Within LDA, Al2NP in No. 156 is found to have an average volume per atom of 14.6 A^3/atom.
Within LDA, Sc2C in No. 164 is found to have an average volume per atom of 17.0 A^3/atom.
Within PBE, HfMn6Si6 in P6/mmm is found to have an average volume per atom of 12.9 A^3/atom.
Ba2BiNbO6 in No. 123 (at 16 gigapascals) was studied in PET-MAD-S 1.6 (machine-learned potential), where its average volume per atom equals 14.1 A^3/atom.
Ga4Al2P5As in No. 8 ((001)-plane biaxial strain: +1%) was studied in PBEsol, where its average volume per atom equals 20.9 A^3/atom.
Within BLYP, Zr2Au2In in No. 127 is found to have an average volume per atom of 21.9 A^3/atom.
Na2BiSbO6 in No. 146 was studied in PBE, where its average volume per atom equals 13.0 A^3/atom.
Within optB88-vdW, YScGaN3 in No. 156 is found to have an average volume per atom of 11.9 A^3/atom.
Li4SnSiP4 in No. 38 was studied in PBE+D3(BJ), where its average volume per atom equals 17.4 A^3/atom.
Sr2CrVO6 in Fm-3m was studied in PBE+U, where its average volume per atom equals 11.9 A^3/atom.
MgZnO2 in No. 156 (at 16 gigapascals) was studied in PET-OMAD-S (machine-learned potential), where its average volume per atom equals 10.2 A^3/atom.
FeCoPt2B4 in No. 6 was studied in LDA, where its average volume per atom equals 9.1 A^3/atom.
Within PBEsol, CdZn3S3Se in No. 156 ((0001)-plane biaxial strain: +3%) is found to have an average volume per atom of 22.2 A^3/atom.
OsFeSb3As in No. 6 (-3% strain applied along the [010] axis) was studied in SevenNet-l3i5 (machine-learned potential), where its average volume per atom equals 19.3 A^3/atom.
Pt2Si in No. 62 was studied in PBEsol, where its average volume per atom equals 14.5 A^3/atom. In the lab, Pt2Si (I4/mmm) shows a volume of 15.49 Å³/atom (diffraction).
Ga4TeSe3 in No. 10 was studied in r2SCAN+D3(BJ), where its average volume per atom equals 26.0 A^3/atom.
CuAu-ordered InGaSb2 ((001)-plane biaxial strain: -1%) was studied in PBEsol, where its average volume per atom equals 31.2 A^3/atom.
Within WC, Al5InN6 in No. 10 is found to have an average volume per atom of 9.1 A^3/atom.
NaNdZr2O6 in No. 225 was studied in MACE-MPA-0 (machine-learned potential), where its average volume per atom equals 14.3 A^3/atom.
Hg2AsI in No. 160 ((0001)-plane biaxial strain: -1.6%) was studied in PET-MAD-S 1.6 (machine-learned potential), where its average volume per atom equals 33.5 A^3/atom.
HfZr2NbO8 in No. 115 was studied in PBE, where its average volume per atom equals 11.3 A^3/atom.
Within MACE-MPA-0 (machine-learned potential), Rh in Fm-3m is found to have an average volume per atom of 14.1 A^3/atom. In experiments on it, the volume is 13.75 Å³/atom (diffraction).
Hf2Ti5N7 in No. 71 ((001)-plane biaxial strain: -2.4%) was studied in GFN1-xTB (tight binding), where its average volume per atom equals 9.3 A^3/atom.
RuRhCo2 in No. 156 ((0001)-plane biaxial strain: +1.5%) was studied in LDA, where its average volume per atom equals 12.0 A^3/atom.